GGA-PBEsol predicts that ZrSiC₂ (P3m1, No. 156) ((0001) biaxial strain, ε = +1.5%) has an average volume per atom of 13.4 Å3/atom. rev-vdW-DF2 predicts that Ga2S2Te (R-3m) (-2% biaxial strain in the (0001) plane) has an average volume per atom of 21.2 Å3/atom. GGA-PBEsol gives BaSrRu2O6 (Imm2) an average volume per atom of 12.3 Å3/atom. GGA-PBEsol gives PtF₄ (platinum tetrafluoride) (I4₁md, No. 109) (+1.5% uniaxial deformation along [110]) an average volume per atom of 12.8 Å3/atom. As measured, unstrained PtF4 (Fdd2) has a volume of 12.71 Å³/atom (293 K, diffraction). r2SCAN meta-GGA predicts that Y2FeO4 (I4/mmm) has an average volume per atom of 12.1 Å3/atom. PBEsol+U predicts that UPSe (P4/nmm) has an average volume per atom of 21.2 Å3/atom. Experiment gives UPSe (P4/nmm) a volume of 21.30 Å³/atom (diffraction). r2SCAN meta-GGA predicts that MgInSnSb (P4mm) (-1.5% uniaxial strain along [001]) has an average volume per atom of 25.6 Å3/atom. PET-MAD-S 1.6 (machine-learned potential) predicts that ordered Zr₀.₅Ti₀.₅Ir₃ (Fm3̄m, No. 225) (-1.6% uniaxial deformation along [001]) has an average volume per atom of 14.8 Å3/atom. PET-MAD-S 1.6 (machine-learned potential) gives SrCF (C2/m, No. 12) ((001) biaxial strain, ε = -3%) an average volume per atom of 17.1 Å3/atom. GGA-PBEsol gives InAuAs2 (C2/m) (-1.6% biaxial strain in the (001) plane) an average volume per atom of 21.3 Å3/atom. PET-OMat-S (machine-learned potential) predicts that CuFe₂CoNi (P4mm, No. 99) has an average volume per atom of 11.4 Å3/atom. HSE06+D3 predicts that HfZr₂S₅Te (P1, No. 1) has an average volume per atom of 24.9 Å3/atom. WC predicts that Cd₂BiCl (R3m, No. 160) has an average volume per atom of 33.7 Å3/atom. SCAN+rVV10 gives C₁₃H₁₆Ru (P1̄, No. 2) (remark: doubtful: the cell isn't fully relaxed) an average volume per atom of 8.1 Å3/atom. Experimentally, C13H16Ru (P-1) has a volume of 8.54 Å³/atom (100 K, diffraction). r2SCAN meta-GGA gives zinc metagermanate ilmenite ((112̄0) biaxial strain, ε = -0.75%) an average volume per atom of 9.8 Å3/atom. r2SCAN+rVV10 gives GeSi₅C₅Sn (Pmm2, No. 25) an average volume per atom of 12.6 Å3/atom.